Calculations on LiTiO2 in Fddd, #70 with r2SCAN+U yield a volume of 9.1 Å^3/atom.
With r2SCAN+rVV10, we obtain for CsLiHgS2 in I-4m2 a formation energy per atom of -1.06 eV/atom.
Calculations on Zr3MoO8 in I-42m, #121 (no spin) with r2SCAN yield a volume of 11.1 Å^3/atom.
With r2SCAN+rVV10, we obtain for Pr3Zr2Sb3 in P4/mmm, #123 a volume of 29.1 Å^3/atom.
With the Bethe-Salpeter equation (on r2SCAN's bands, from HSE06's gap), we obtain for LiF in Fm-3m (gap: HSE06) an E_opt (lowest bright exciton, band gap from HSE06) of 9.33 eV.
Calculations on ordered Na0.5Li0.5TlTe2 in I-42m, #121 with HSEsol yield a volume of 31.1 Å^3/atom.
Calculations on CsTiF4 in Pmma with r2SCAN+rVV10 yield a largest atom-resolved magnetic moment of 0.68 μB, a saturation magnetization of 0.00 T and an energy by which FM order is favored over the best competing order of -30 meV per magnetic atom.
With r2SCAN, we obtain for K2CoMnO4 in P4mm, #99 a largest atom-resolved magnetic moment of 3.04 μB, a saturation magnetization of 0.40 T, an abs((N_↑ − N_↓)/(N_↑ + N_↓)) at E_F of 59 % and an energy by which FM order is favored over the best competing order of -49 meV per magnetic atom.
With r2SCAN+rVV10, we obtain for CsKBiAs in P212121 a net spin moment of 0.00 Bohr magnetons per atom.
Calculations on AlCmO3 in R-3c, #167 with r2SCAN yield an electron effective mass in the lightest direction of 10 m_e, an electron effective mass in the heaviest direction of 17.54 m_e, a m*_DOS,e of 28.04 m_e, an energy of the next band above the CBM at the same k-point, relative to the CBM of 0.12 eV, a minimum interband spacing to the next-higher band over near-edge electron states of 0.00 eV and a smallest principal effective mass of holes of 1.97 m_e.
Calculations on MgIn3 in R-3m, #166 with PBE yield a volume of 25.6 Å^3/atom.
With r2SCAN+U, we obtain for Pd3V2F12 in R-3, #148 a volume of 13.1 Å^3/atom.
With PBEsol, we obtain for Cs4SrCl6 in R-3c, #167 an αK_T (PBEsol, 300 K) of 1.90 MPa/K.
Calculations on HfP2 in Pnma with r2SCAN yield a G of 94 GPa and an E of 229 GPa.
With r2SCAN+rVV10, we obtain for rutile NiO2 (no spin) a crystallographic density D_x of 5.84 g cm⁻³, a cohesive energy per atom of 4.36 eV/atom and a total density of states (TDOS) at E_F of 0.842 per eV per atom.
With r2SCAN, we obtain for Gd3Fe2Co9Ni4 in P6/mmm, #191 a volume of 13.9 Å^3/atom.
With PBE, we obtain for BaSn in P212121, #19 a theoretical lowest direct bandgap of 0.14 eV.
With r2SCAN, we obtain for La2ZrZn9 in R3m, #160 (remark: the magnetic order is undecided) a net spin moment of 0.00 Bohr magnetons per atom.
Calculations on Cs6HgP2Te in R-3m, #166 with PBE yield a crystallographic density D_x of 3.90 g cm⁻³, a decomposition energy (negative if stable) of 1 meV/atom and a cohesive energy per atom of 1.96 eV/atom.
With r2SCAN, we obtain for alpha-WB in I41/amd a net spin moment of 0.00 Bohr magnetons per atom.
Calculations on EuAg2SnSe4 in I222 with r2SCAN+rVV10 yield a crystallographic density D_x of 6.42 g cm⁻³, a decomposition energy (negative if stable) of 34 meV/atom and a cohesive energy per atom of 3.65 eV/atom.
Calculations on La4O4Se3 in P-1 with G0W0 with spin-orbit coupling yield a theoretical band gap E_g of 1.87 eV. In experiments on La4O4Se3 (Amm2), the band gap is 1.89 eV (diffuse reflectance).
Calculations on K2Cu2ThS4 in C2/m with HSE06 yield a theoretical band gap E_g of 1.95 eV. In the lab, it shows an optical gap of 2.17 eV (at an unstated temperature, by optical spectroscopy).
Calculations on NaSbS2 in Fdd2, #43 with HSE06+D3 yield a theoretical band gap E_g of 1.51 eV. Measurements on NaSbS2 (C2/c) find an optical gap of 1.73 eV (at room temperature, by diffuse reflectance, on a powder).
Calculations on Ra3FeO5 in I422 with r2SCAN yield a net spin moment of 0.00 Bohr magnetons per atom.
With PBE, we obtain for BeThN2 in I-42d, #122 (no spin) a formation energy per atom of -0.94 eV/atom.
Calculations on ThNF in F-43m, #216 with r2SCAN yield a net spin moment of 0.00 Bohr magnetons per atom.
With PBE, we obtain for TbPdZn in P-62m, #189 (remark: 4f levels left out) a theoretical band gap E_g of 0.00 eV.
With r2SCAN, we obtain for FeGaS3 in P63mc, #186 a largest atom-resolved magnetic moment of 3.33 μB, a saturation magnetization of 0.00 T and an energy by which FM order is favored over the best competing order of -525.1 meV per magnetic atom.
With r2SCAN, we obtain for Fe2CoGa in P4/mmm a formation energy per atom of -0.06 eV/atom.
With HSE06, we obtain for FeOCl-type ZrNI a theoretical band gap E_g of 2.19 eV.
With r2SCAN, we obtain for TiFeOsGe in F-43m, #216 a formation energy per atom of -0.34 eV/atom.